- SnNi2Au (space group P4/mmm, no. 123): hybrid DFT (HSE06) elastic Debye temperature 271.6 K
- AlMnF5 (space group Immm, no. 71), biaxial ε_∥ = +0.8%, (100) plane: DFT (r2SCAN) net magnetic moment 0.71 μB/atom
- Ta3NbW2 (space group P4/mmm): optB88-vdW volume 17.3 Å³/atom
- TaNbWMo (space group I4/mmm), -1% biaxial strain in the (001) plane: DFT (r2SCAN) lattice constant a 4.509 Å, lattice constant c 13.01 Å, density 13.90 g/cm³, mean distance to the nearest neighbour 2.775 Å, shortest distance from W to its first shell of neighbours 2.780 Å, longest distance from W to its first shell of neighbours 2.790 Å; vs experimental value: unstrained TaNbWMo (bcc, Im-3m): density 13.7 g/cm³
- Al2B6N5P3 (space group P3m1), -3% biaxial strain in the (0001) plane: GFN1-xTB (tight binding) energy relative to the unstrained cell 21.35 meV/atom, mean in-plane stress, positive in tension -11.69 GPa
- InKCl3 (space group R3, no. 146): DFT (PBEsol) lowest optical phonon at the zone centre (negative if imaginary) 54.23 cm⁻¹, mean electronic relative permittivity 3.542, long-wavelength refractive index (mean over directions) 1.882
- ZrHfSiGeO8 (space group I-4m2, no. 119): r2SCAN+D3(BJ)-ATM hole mass (harmonic mean over directions) 2.764 m_e, highest zone-centre vibration of the computed cell 985.5 cm⁻¹, energy of mixing from HfZrGe2O8 and HfZrSi2O8 in the I-4m2 structure 6.246 meV/atom
- Pt3Se4Te2 (space group P3m1, no. 156): rVV10 formation energy -0.34 eV/atom
- Cd2GeSiAs4 (space group I-4, no. 82): DFT (LDA) (remark: doubtful: the gap is so narrow that the bands may be inverted) mean electron effective mass 0.02 m_e
- chalcopyrite cadmium tin diphosphide (space group I-42d, no. 122): PET-OMAD-S (machine-learned potential) volume 25.0 Å³/atom
- NbOsAs (space group F-43m): hybrid DFT (HSE06) calculated band gap 0.98 eV
- Be4TeO3 (space group P-43m, no. 215): WC (remark: doubtful: it includes the strain energy of another functional's geometry) energy of mixing from BeTe and BeO in the F-43m structure 708.9 meV/atom
- CuLaMgP2 (space group P3m1, no. 156), biaxial ε_∥ = -2.4%, (11-20) plane: PBEsol+D3(BJ) calculated band gap 0.40 eV
- SnHg2SiAs4 (space group I-42m, no. 121): AM05 volume 26.2 Å³/atom
- Ca2TeO (space group P4/mmm): LAK calculated band gap 1.99 eV
- AuLaOSe (space group P4/nmm, no. 129): r2SCAN+D3(BJ) hole mass (harmonic mean over directions) 0.443 m_e
- Ga3AgAs2Te2 (space group P-4m2, no. 115), keeping the AgAl3As2Te2 lattice: PET-OMAD-S (machine-learned potential) (remark: without LO-TO splitting) highest zone-center phonon frequency 248 cm-1
- CuNi2PdSc4 (space group R-3m, no. 166), applied [0001]–[1-100] shear of +3%: rev-vdW-DF2 density of states within about 0.2 eV of the Fermi level 0.690 states/eV per atom
- NbTi5C2N4 (space group Amm2, no. 38): DFT (r2SCAN) density 5.281 g/cm³, mean distance to the nearest neighbour 2.038 Å, lattice constant a 5.690 Å, lattice constant b 8.682 Å, lattice constant c 5.249 Å, mean distance from the Ti site to its first shell of neighbours 2.098 Å
- SrMg2Br6 (space group P-62m, no. 189): PBE0 calculated band gap 3.98 eV
- HgCaSe2 (space group R-3m, no. 166): DFT (PBEsol) mean electron effective mass 0.09 m_e
- VNi2AgS4 (space group P-42m, no. 111), uniaxial [110] strain of +2.4%, laterally clamped: DFT (PBEsol) density of states within about 0.2 eV of the Fermi level 0.798 states/eV per atom, spin polarisation near the Fermi level -44.24 %, largest spin moment on one atom 0.490 μB, energy relative to the unstrained cell 2.557 meV/atom, uniaxial stress, positive in tension 1.712 GPa
- monoclinic AlNbO4 (space group C2/m), +1% biaxial strain in the (001) plane: PBEsol+DMFT calculated band gap 4.76 eV
- Mo4Si3Ge (space group C2/m): OFR2 (remark: doubtful: it includes the strain energy of another functional's geometry) formation energy -0.11 eV/atom
- CuSiO3 (space group Pmma), +1% biaxial strain in the (001) plane, other dimensions held: RS-DDH (remark: not the ground state) calculated band gap 4.70 eV; vs experimental value: unstrained CuSiO3 (dehydrated dioptase, R-3): band gap 3.52 eV (powder, 300 K, UV-VIS reflectance)
- rhombohedral lanthanum iron oxide (space group R-3c, no. 167), at a pressure of 7.5 GPa: DFT (r2SCAN) change in volume -5.092 %
- Sc2InGaN4 (space group C2/m): DFT (r2SCAN) static dielectric constant 54.2
- HgCd3MgS5 (space group R3m, no. 160): PET-OMat-S+D3(BJ) (machine-learned potential) shear modulus (Hill average) 16.21 GPa, Young's modulus (Hill average) 44.43 GPa, elastic constant C11 84.40 GPa, elastic constant C12 45.85 GPa, elastic constant C13 41.12 GPa, elastic constant C33 89.24 GPa
- half-Heusler TiCoSb (space group F-43m), +0.8% biaxial strain in the (001) plane: DFT (LDA) energy relative to the unstrained cell 1.712 meV/atom, mean in-plane stress, positive in tension 2.625 GPa
- SnAu2GeBr6 (space group R-3, no. 148): DFT (PBEsol) (remark: without LO-TO splitting) highest zone-center phonon frequency 166 cm-1
- Pb2FeKO6 (space group R3, no. 146): hybrid DFT (HSE06) (remark: not the ground state; doubtful: it relaxed to a cell whose proportions differ from the given one's by over 8%) net magnetic moment 0.30 μB/atom
- TiSiC2 (space group P3m1, no. 156), at a pressure of 12 GPa: DFT (PBEsol) calculated smallest direct gap 1.091 eV